{"formula": "InPd₇", "sg": "I4/mmm", "xc": "revTPSS", "total magnetic moment per atom [μB per atom]": 0.00}
{"formula": "Fe₂TaB₂", "sg": "I4/mmm", "xc": "r²SCAN", "bulk modulus K [GPa]": 243}
{"formula": "strontium tellurate (SrTeO₄)", "sg": "Pbcn", "xc": "r²SCAN+rVV10", "cell volume per atom [Å³/atom]": 15.2, "measured": "volume 15.40 Å³/atom (295 K, diffraction)"}
{"formula": "SnThN", "sg": "P4/nmm", "xc": "HSE06", "crystallographic density Dx [g/cm^3]": 8.79, "decomposition energy (negative if stable) [meV atom⁻¹]": -102}
{"formula": "A15 PtMo₃", "sg": "Pm3̄n", "xc": "r²SCAN+rVV10", "theoretical electronic band gap [eV]": 0.00, "measured": "band gap 0 eV (A15, a metal, no gap)"}
{"formula": "RhNiSm₂", "sg": "P2₁/m", "xc": "r²SCAN", "ΔEf [eV atom⁻¹]": -0.58}
{"formula": "BiTi(0 0 1) slab", "sg": "P4/nmm", "xc": "rev-vdW-DF2", "work function [eV]": 4.47}
{"formula": "MgPb₂Sr₃O₈", "sg": "Pm", "xc": "r²SCAN", "total magnetic moment per atom [μB per atom]": 0.00}
{"formula": "orthorhombic BeSiN2", "sg": "Pna21", "case": "(100) surface", "xc": "r²SCAN", "surface energy per unit area [J m-2]": 2.62}
{"formula": "In₄Se₃S₂", "sg": "P3m1", "xc": "HSE06", "theoretical minimum direct band gap [eV]": 1.25}
{"formula": "MgZnO2", "sg": "P3m1", "xc": "the study of doping limits (r²SCAN, against HSE06's band edges)", "n-type doping limit below the conduction band minimum [eV]": -1.18, "p-type doping limit above the VBM [eV]": 0.32}
{"formula": "FeBiBa₂Se₅", "sg": "Pnma", "xc": "r²SCAN+rVV10", "bulk modulus K [GPa]": 34}